Calculated properties

- intermetallic Fe2CoPt2Ru3 in Pmm2, #25, lattice fixed to that of Fe2CoPt2Ni3: PBE magnetic moment 0.65 μB per atom
- MgIn2HfO6 in P-3m1, +2.25% uniaxial strain along [11-20]: PET-MAD-S 1.6 (machine-learned potential) volume 12.8 Å³ per atom
- Mg2Cd6S3Se5 in R3m, #160: PET-OMAD-S (machine-learned potential) shear modulus (Hill average) 34.14 GPa, Young's modulus (Hill average) 88.23 GPa, elastic constant C11 114.3 GPa, elastic constant C12 46.65 GPa, elastic constant C13 50.62 GPa, elastic constant C33 111.8 GPa
- InAuSb2 (indium gold antimonide) in P3m1, #156: HSEsol computed band gap 0.00 eV
- delafossite TaCuN2 in R-3m, #166: PBEsol volume 12.3 Å³ per atom; vs measured: volume = 12.38 Å³/atom (293 K, diffraction)
- VHfCN in R3m, #160: SCAN (remark: doubtful: it includes the strain energy of another functional's geometry) formation energy -1.17 eV per atom
- LaYAl2S6 (lanthanum yttrium aluminum sulfide) in R32, #155, (0001) biaxial strain, ε = -1.2%: CHGNet 0.3.0 (machine-learned potential) energy relative to the unstrained cell 2.047 meV/atom, mean in-plane stress, positive in tension -1.341 GPa
- orthorhombic TiBaO3, under uniaxial strain of -0.75% in the [001] direction: PET-OMat-S+D3(BJ) (machine-learned potential) volume 13.1 Å³ per atom; vs measured: unstrained TiBaO3 (Amm2): volume = 12.87 Å³/atom (diffraction)